{"formula": "cubic BaSnO3", "sg": "Pm-3m", "xc": "PET-OMAD-S (machine-learned potential)", "remark": "without LO-TO splitting", "highest-frequency Γ mode without LO–TO splitting [cm-1]": 606, "observed": "highest zone-centre phonon = 723 cm⁻¹ (cubic perovskite, single crystal, LO3 mode, flux-grown, far-IR spectroscopy)"}
{"formula": "SrCuP", "sg": "P6_3/mmc", "xc": "DFT (PBEsol)", "remark": "without LO-TO splitting", "highest-frequency Γ mode without LO–TO splitting [cm-1]": 274}
{"formula": "LiScO2", "sg": "I4_1/amd", "xc": "DFT (PBEsol)", "remark": "without LO-TO splitting", "highest-frequency Γ mode without LO–TO splitting [cm-1]": 510}
{"formula": "B2 RhAl", "sg": "Pm-3m", "case": "using the RhGa cell parameters", "xc": "PET-OMAD-S (machine-learned potential)", "remark": "without LO-TO splitting", "highest-frequency Γ mode without LO–TO splitting [cm-1]": 270}
{"formula": "BaAg2S2", "sg": "P-3m1", "xc": "DFT (PBEsol)", "remark": "without LO-TO splitting", "highest-frequency Γ mode without LO–TO splitting [cm-1]": 258}
{"formula": "CdTe", "case": "(001) in-plane biaxial strain of +3%", "xc": "Stillinger-Weber (force field)", "remark": "without LO-TO splitting", "highest-frequency Γ mode without LO–TO splitting [cm-1]": 167, "observed": "unstrained CdTe (F-43m): highest zone-centre phonon = 141 cm⁻¹ (Raman scattering)"}
{"formula": "rutile SnO2", "xc": "DFT (PBEsol)", "remark": "without LO-TO splitting", "highest-frequency Γ mode without LO–TO splitting [cm-1]": 735, "observed": "highest zone-centre phonon = 782 cm⁻¹ (rutile, single crystal, B2g, Raman active)"}
{"formula": "CrB-type CaSi", "sg": "Cmcm", "case": "+1.6% biaxial strain in the (001) plane", "xc": "DFT (PBEsol)", "remark": "without LO-TO splitting", "highest-frequency Γ mode without LO–TO splitting [cm-1]": 382, "observed": "CaSi (Cmcm): highest zone-centre phonon = 355.9 cm⁻¹ (film, micro-Raman at room temperature)"}
{"formula": "tetragonal YC2", "sg": "I4/mmm", "case": "-3% uniaxial strain along [001]", "xc": "r2SCAN meta-GGA", "remark": "without LO-TO splitting", "highest-frequency Γ mode without LO–TO splitting [cm-1]": 1744}
{"formula": "ZrLi", "sg": "Pm-3m", "case": "on the lattice of ZrRu", "xc": "RPBE", "remark": "without LO-TO splitting", "highest-frequency Γ mode without LO–TO splitting [cm-1]": 426}
{"formula": "TiW2Al", "sg": "P4/mmm", "xc": "PET-OMAD-S (machine-learned potential)", "remark": "without LO-TO splitting", "highest-frequency Γ mode without LO–TO splitting [cm-1]": 358}
{"formula": "Ga2AsN", "sg": "P-4m2", "xc": "DFT (PBEsol)", "remark": "without LO-TO splitting", "highest-frequency Γ mode without LO–TO splitting [cm-1]": 455}
{"formula": "HgZn2SSe2", "sg": "I-4m2", "xc": "PET-OMAD-S (machine-learned potential)", "remark": "without LO-TO splitting", "highest-frequency Γ mode without LO–TO splitting [cm-1]": 278}
{"formula": "Hf3MoN4", "sg": "P-6m2", "xc": "r2SCAN meta-GGA", "remark": "without LO-TO splitting", "highest-frequency Γ mode without LO–TO splitting [cm-1]": 620}
{"formula": "rock-salt TaC", "sg": "Fm-3m", "case": "external pressure of 4 GPa", "xc": "DFT (PBEsol)", "remark": "without LO-TO splitting", "highest-frequency Γ mode without LO–TO splitting [cm-1]": 578}
{"formula": "CrB-type MoB", "xc": "PET-OMAD-S (machine-learned potential)", "remark": "without LO-TO splitting", "highest-frequency Γ mode without LO–TO splitting [cm-1]": 668}
{"formula": "rock-salt HfB", "sg": "Fm-3m", "xc": "DFT (PBEsol)", "remark": "without LO-TO splitting", "highest-frequency Γ mode without LO–TO splitting [cm-1]": 472}
{"formula": "ordered Cd0.5Zn0.5S", "sg": "P-4m2", "case": "external pressure of 1 GPa", "xc": "DFT (PBEsol)", "remark": "without LO-TO splitting", "highest-frequency Γ mode without LO–TO splitting [cm-1]": 312}
{"formula": "Hf2CO", "sg": "P-3m1", "xc": "DFT (PBEsol)", "remark": "without LO-TO splitting", "highest-frequency Γ mode without LO–TO splitting [cm-1]": 642}
{"formula": "antifluorite K2Se", "case": "external pressure of 2 GPa", "xc": "DFT (PBEsol)", "remark": "without LO-TO splitting", "highest-frequency Γ mode without LO–TO splitting [cm-1]": 148}
{"formula": "β′-MgAg", "case": "(001) in-plane biaxial strain of +4.5%", "xc": "r2SCAN meta-GGA", "remark": "doubtful: the k-mesh, or the interpolation on it, may be too coarse; without LO-TO splitting", "highest-frequency Γ mode without LO–TO splitting [cm-1]": 190}
{"formula": "hcp Ag", "sg": "P6_3/mmc", "case": "+3% [1-100] uniaxial strain, lateral dimensions fixed", "xc": "revPBE", "remark": "without LO-TO splitting", "highest-frequency Γ mode without LO–TO splitting [cm-1]": 155}
{"formula": "CuAu3", "sg": "Pm-3m", "xc": "DFT (PBEsol)", "remark": "without LO-TO splitting", "highest-frequency Γ mode without LO–TO splitting [cm-1]": 169}
{"formula": "beta-brass (CuZn)", "sg": "Pm-3m", "xc": "DFT (PBEsol)", "remark": "without LO-TO splitting", "highest-frequency Γ mode without LO–TO splitting [cm-1]": 210}